DFT results

| compound | symmetry | method | V/N [Å^3/atom] | expt. |
|---|---|---|---|---|
| Sc-Ta-V-Fe compound ScTa3V2Fe12 | I-4m2, no. 119 | r2SCAN meta-GGA | 13 | - |
| Sc-Co-In compound ScCoIn2 | Fm-3m, no. 225 | r2SCAN meta-GGA | 19 | - |
| C3GaN5 | P2_1/c, no. 14 | r2SCAN+rVV10 | 10 | - |
| CuPtMo2S6 (copper platinum molybdenum sulfide) | C2/m, no. 12 | r2SCAN+rVV10 | 17 | - |
| B2CaO8Si2 | P-1, no. 2 | r2SCAN meta-GGA | 8 | B2CaO8Si2 (Pnma): volume 10.45 Å³/atom (298 K, diffraction) |
| B2NTaTi | P3m1, no. 156 | GGA-PBEsol | 9 | - |
| CuF (copper fluoride) | Cmcm, no. 63 | r2SCAN+U | 12 | - |
| AuHfTiO5 (gold hafnium titanium oxide) | P-1, no. 2 | r2SCAN+U | 13 | - |
| ordered Hf0.5Zr0.5Cr2 | F-43m, no. 216 | GGA-PBEsol | 14 | - |
| HfTc4C5 (hafnium technetium carbide) | P6_3/mmc, no. 194 | r2SCAN meta-GGA | 10 | - |
| FeTa3O6F6 | P-1 | r2SCAN meta-GGA | 14 | - |
| FeSnAs (iron tin arsenide) | P-3m1, no. 164 | r2SCAN+rVV10 | 20 | - |